First-principles data

When ZrTiWSi₆ (zirconium titanium tungsten silicide) in No. 3 is calculated with PBEsol, the electron-phonon resistivity at 300 K is 17.6 μΩ-cm.

When the Au-Ga compound AuGa in No. 194 (constrained to the AuSn lattice) is calculated with HSE06, the wavenumber of the lowest-lying optical phonon at the Brillouin zone centre (negative if imaginary) is -38.52 cm-1.

When the Rb-Li-Bi compound Rb₂LiBi in No. 63 (+2% (001) biaxial strain, out-of-plane dimension fixed) is calculated with PET-OMat-S (machine-learned potential) (remark: without LO-TO splitting), the highest phonon wavenumber at q = 0 (without LO–TO splitting) is 379 cm-1.

When Si3Sb4 in P63/m is calculated with BEEF-vdW, the V/N is 33.4 Å³ per atom.

When antimony phosphate in No. 63 is calculated with PBEsol (remark: without LO-TO splitting), the highest phonon wavenumber at q = 0 (without LO–TO splitting) is 1033 cm-1. When SbPO4 (monoclinic layered, P21/m) is measured, the highest zone-centre phonon is 1053 cm⁻¹ (powder, 300 K, Raman scattering).

We ran r2SCAN+D3(BJ)-ATM on MgLa2SiO6 in I4/m and found that its ⟨ε∞⟩ is 4.372, its static refractive index n(0) averaged over directions is 2.091 and its optical birefringence (extraordinary minus ordinary) is 0.030.

When Sb4AlNAs4 in I-4 is calculated with r2SCAN, the wavenumber of the lowest-lying optical phonon at the Brillouin zone centre (negative if imaginary) is 58.80 cm-1.

We ran B3PW91 on ordered Mg₀.₂Cd₀.₈Se₀.₄Te₀.₆ in No. 160 (P = 4 GPa) and found that its calculated band-gap energy is 1.71 eV.

We ran r2SCAN+SOC on CoNiSc₂Zn₂Zr₂ in No. 107 (P = 2 GPa) and found that its calculated band-gap energy is 0.00 eV.

When ordered Si₀.₅Sn₀.₅ in No. 8 is calculated with r2SCAN, the wavenumber of the lowest-lying optical phonon at the Brillouin zone centre (negative if imaginary) is 51.52 cm-1.

When the Ti-Zn-Ga compound TiZn₂Ga in No. 123 is calculated with r2SCAN, the formation energy per atom is -0.37 eV per atom.

We ran MN12-SX on fluorite-type purple plague ((001) biaxial strain, ε = +2.4%) and found that its calculated band-gap energy is 0.00 eV. Measurements on unstrained AuAl2 (Fm-3m) find a band gap of 0 eV (a metal, no gap).

We ran PBEsol on Cs₂NaInBr₄ (cesium sodium indium bromide) in No. 10 and found that its wavenumber of the lowest-lying optical phonon at the Brillouin zone centre (negative if imaginary) is 20.46 cm-1, its ⟨ε∞⟩ is 3.384 and its static refractive index n(0) averaged over directions is 1.840.

When Ca2RuIrGaSi in Pmm2 is calculated with PET-MAD-S 1.6 (machine-learned potential), the wavenumber of the lowest-lying optical phonon at the Brillouin zone centre (negative if imaginary) is 124.2 cm-1.

We ran HISS on ordered InAs₀.₆Sb₀.₄ in No. 160 and found that its V/N is 30.4 Å³ per atom.

We ran AM05 on LiSrP (lithium strontium phosphide) in No. 187 ((112̄0) biaxial strain, ε = -1.2%) and found that its calculated smallest valence-to-conduction band gap at the same k-point is 1.064 eV.

We ran r2SCAN on BaPtTeO6 in P312 and found that its static εr is 9.3.

We ran HSE06 on ordered Mg₀.₂₅Zn₀.₇₅O in No. 38 and found that its calculated smallest valence-to-conduction band gap at the same k-point is 3.038 eV. Measurements on Mg0.25Zn0.75O (alloy, P63mc) find a band gap of 3.83 eV (film, optical absorption).

When the Y-Ag-Au compound YAgAu₂ in No. 139 is calculated with BEEF-vdW, the N(E) within ~0.2 eV of EF is 0.508 states/eV per atom and the mean Fermi speed is 7.047 10⁵ m/s.

When Ca₂HgP₂ (calcium mercury phosphide) in No. 139 is calculated with BLYP, the elastic tensor component C44 is -5.86 GPa.

When germanium dioxide in No. 141 is calculated with mBJ, the calculated band-gap energy is 4.45 eV. Experiment gives GeO2 (amorphous) an optical gap of 5.63 eV.

We ran SevenNet-l3i5+D3(BJ) (machine-learned potential) on Ca₄MgS₅ (calcium magnesium sulfide) in No. 71 and found that its V/N is 21.4 Å³ per atom.

We ran r2SCAN+D3(BJ) on NaLiGa2Te4 in I-4 and found that its calculated smallest valence-to-conduction band gap at the same k-point is 2.143 eV.

When ordered Hg₀.₂₅Zn₀.₇₅Se₀.₅Te₀.₅ in No. 156 (+3% uniaxial strain parallel to [112̄0]) is calculated with SevenNet-0+D3(BJ) (machine-learned potential), the V/N is 27.1 Å³ per atom.

When Si3GeO8 in Pmmm is calculated with PBEsol (remark: without LO-TO splitting), the highest phonon wavenumber at q = 0 (without LO–TO splitting) is 912 cm-1.

When ZrTa₂N (zirconium tantalum nitride) in No. 129 is calculated with HSE06 (remark: doubtful: it includes the strain energy of another functional's geometry), the formation energy per atom is -0.92 eV per atom.

We ran HSE06 on Mn₂GaSi (manganese gallium silicide) in No. 71 and found that its N(E) within ~0.4 eV of EF is 0.464 states/eV per atom, its spin polarization near EF is -39.08 % and its highest spin moment of any atom is 4.138 μB.

We ran r2SCAN on the Hf-Ta-In compound Hf₃TaIn₈ in No. 139 and found that its V/N is 22.8 Å³ per atom.

We ran PBEsol on ordered Sn₀.₁₂₅Si₀.₈₇₅ in No. 25 and found that its calculated band-gap energy is 0.17 eV.

We ran rVV10 on carbon monoxide in No. 198 and found that its a is 5.427 Å, its density is 1.164 g/cm3 and its mean NN distance is 1.136 Å. Experimentally, CO (P213) has a = 5.641 Å (cubic) and a density of 1.028 g/cm³ (α, 21 K).

When ordered MgS₀.₅Se₀.₅ in No. 166 ((0001) biaxial strain, ε = -1%) is calculated with HSE06, the calculated smallest valence-to-conduction band gap at the same k-point is 3.722 eV.

We ran HSE06 on VCo₃Te₄ (vanadium cobalt telluride) in No. 215 (remark: without LO-TO splitting) and found that its highest phonon wavenumber at q = 0 (without LO–TO splitting) is 297 cm-1.